DFT-PBEsol run on GaInCu2O4 (P-3m1, no. 164), (11-20) face, film 6.3 angstroms in thickness finished: ionization potential = 4.91 eV
DFT-r2SCAN run on ZrO2 (Pca2_1, no. 29), (010) face, film 10.1 angstroms in thickness finished: electron affinity = 3.50 eV [measured: ZrO2 (phase not stated): electron affinity = 2.4 eV]
optB88-vdW run on tetradymite Bi2Te2S finished: calculated band gap = 0.35 eV [measured: band gap = 0.22 eV (polycrystal, from the Seebeck coefficient against temperature)]
DFT (LDA) run on SnPb3I8 (P2/m, no. 10) finished: mean electron mass = 0.31 electron masses
MS2 run on Ag3LiCl4 (C2/m, no. 12), (100) face, film 12.8 angstroms in thickness finished: electron affinity = 4.17 eV
DFT-PBE run on CdZnSeTe (P3m1), As substituting for Te (site 3 of 3), 1 in 9 finished: lattice constant a = 4.322 Å, lattice constant c = 21.67 Å, mean distance from the doped site to its 4 nearest neighbours = 2.483 Å, change in volume per atom = -1.596 %
DFT (LDA) run on Bi4Sb4Te3Se3 (Cm, no. 8) finished: volume = 30.1 Å³ per atom
DFT-PBE run on PtTe2, film with its surfaces parallel to the (10-10) planes, approximately 14 Å thick, with Se on the outermost Te sites finished: work function = 5.31 eV